Simulation summary

When WMoSe4 [C2/m] (-4.5% uniaxial strain along [010]) is calculated with PBE+D3(BJ), the volume per atom is 19.2 Å3/atom.

When HfTaV4N6 [P3m1, No. 156] (under biaxial strain of -2.4% in the (10-10) plane) is calculated with LDA, the volume per atom is 8.9 Å3/atom.

We ran GFN1-xTB (tight binding) on Co4GeSi3 [R3, No. 146] ([1-100] axis strained uniaxially by +2%) and found that its volume per atom is 11.7 Å3/atom.

When MnFeCoNi [Pmm2, No. 25] is calculated with PBEsol (remark: not the ground state), the volume per atom is 10.3 Å3/atom.

When Mg5Hg [P2/m, No. 10] is calculated with PBEsol, the volume per atom is 21.7 Å3/atom.

When W2MoReSe8 [P3m1, No. 156] (pressurized to 4 GPa) is calculated with PBE+D3(BJ), the volume per atom is 18.4 Å3/atom.

When Fe2Co2Ni [I4mm, No. 107] is calculated with MACE-MPA-0 (machine-learned potential), the volume per atom is 11.6 Å3/atom.

When Bi2InGaO6 [P-3m1, No. 164] is calculated with LDA, the volume per atom is 14.6 Å3/atom.

We ran SCAN on GeSi3 [R3m, No. 160] (pressurized to 4 GPa) and found that its volume per atom is 19.9 Å3/atom.

When Ga3P2Bi [I-4m2, No. 119] is calculated with PET-OMAD-S (machine-learned potential), the volume per atom is 23.4 Å3/atom.

We ran r²SCAN+D3(BJ) on wurtzite magnesium telluride [P63mc, No. 186] and found that its volume per atom is 33.1 Å3/atom. When MgTe (P63mc) is measured, the volume is 33.00 Å³/atom (diffraction).

We ran PET-OMat-S (machine-learned potential) on In2PAs [Cm, No. 8] and found that its volume per atom is 28.0 Å3/atom.

When GaN (gallium(III) nitride) [P63/mmc, No. 194] (pressurized to 4.5 GPa) is calculated with LDA, the volume per atom is 13.2 Å3/atom. Experiment gives GaN (P63mc) at ambient pressure a volume of 11.52 Å³/atom (diffraction).

When Pd5PbSn [R3m, No. 160] is calculated with PBE, the volume per atom is 18.4 Å3/atom.

We ran PBEsol on Zn6S3SeTe2 [P3m1, No. 156] (under biaxial strain of -1.6% in the (0001) plane) and found that its volume per atom is 22.1 Å3/atom.

We ran PBE+U on ScNiO3 [Pnma, No. 62] and found that its volume per atom is 11.4 Å3/atom.

When Tl3SbS3 [R3m] is calculated with r2SCAN, the volume per atom is 29.0 Å3/atom.

When Ge5Si3 [Cm, No. 8] is calculated with AM05, the volume per atom is 22.0 Å3/atom.

We ran PBEsol on LaLuAl2O6 [I-42m, No. 121] (under biaxial strain of -2% in the (001) plane) and found that its volume per atom is 10.0 Å3/atom.

When VPtS2Se2 [P-3m1, No. 164] is calculated with PBE+D3(BJ), the volume per atom is 18.7 Å3/atom.

When WMoS2Te2 [P-6m2, No. 187] is calculated with PET-OMat-S+D3(BJ) (machine-learned potential), the volume per atom is 20.5 Å3/atom.

When YPtGa3 [I-4m2, No. 119] is calculated with SevenNet-l3i5 (machine-learned potential), the volume per atom is 18.7 Å3/atom.

When CdIn2SnO6 [P-6m2, No. 187] is calculated with LDA, the volume per atom is 13.4 Å3/atom.

When B2 LuIr [Pm-3m, No. 221] is calculated with r2SCAN, the volume per atom is 18.7 Å3/atom. In experiments on it, the volume is 18.46 Å³/atom (diffraction).